1. YAgO2 (yttrium silver oxide) (P63/mmc), under 12 GPa pressure: r2SCAN calculated electronic band gap 3.05 eV
2. intermetallic InSc3Ag2 (P4/mmm): HSE06 calculated electronic band gap 0.00 eV
3. Ga3AlBN5 (R3m): HISS+SOC calculated electronic band gap 4.84 eV
4. Ba2AlAu (Amm2): WC calculated electronic band gap 0.00 eV
5. NaHgBiS4 (sodium mercury bismuth sulfide) (I-4): DD-RSH-CAM calculated electronic band gap 2.21 eV
6. intermetallic CaNi2Cd (R-3m): HSE06 calculated electronic band gap 0.00 eV
7. SnSiGe5C (Cm): BEEF-vdW calculated electronic band gap 0.00 eV
8. AgSe2O5 (C2/c): r2SCAN+D4 calculated electronic band gap 0.00 eV
9. SrClBr (R-3m), on the lattice of BaClBr: HSE06 calculated electronic band gap 5.44 eV
10. Y2CrN (R-3m), +3% biaxial strain in the (0001) plane, other dimensions held: PBEsol+DMFT calculated electronic band gap 0.00 eV
11. Mg2ZnO3 (magnesium zinc oxide) (P-6m2), under biaxial strain of +2% in the (0001) plane, other dimensions fixed: GW (G0W0@r2SCAN) calculated electronic band gap 3.83 eV
12. InLiNa2Br2Cl4 (P1): TASK calculated electronic band gap 4.87 eV
13. Sn2S3Te (Pmn21): rev-vdW-DF2 calculated electronic band gap 0.00 eV
14. InNaRb2ICl3 (Pm): evGW0@r2SCAN calculated electronic band gap 5.68 eV
15. AgBaSiGe2 (I4mm): PBEsol calculated electronic band gap 0.00 eV
16. stannite HgCu2GeTe4: vdW-DF-cx calculated electronic band gap 0.00 eV
17. BeCdGe2Bi4 (I-4): HSE06 calculated electronic band gap 0.00 eV
18. Al4C2SSe (I-4): DD-PBE0 calculated electronic band gap 2.41 eV
19. Rb2AuBi (Cmcm): DD-r2SCANH+SOC calculated electronic band gap 1.68 eV
20. Sn3Si5 (tin silicide) (R3m), under 8 GPa pressure: HSE06 calculated electronic band gap 0.59 eV
21. vacancy-ordered double perovskite rubidium hexachlorotitanate(IV) (Fm-3m): HSE06 calculated electronic band gap 3.60 eV
22. Ca2GeSi (Amm2): HISS calculated electronic band gap 0.00 eV
23. intermetallic W5Ag (Cmmm), -1% biaxial strain parallel to (001): PBEsol calculated electronic band gap 0.00 eV
24. lithium platinate (C2/m), +0.75% strain applied along the [100] axis: HSE06 calculated electronic band gap 3.73 eV; vs experiment: unstrained Li2PtO3 (C2/m): band gap = 2.3 eV (UV-visible reflectance)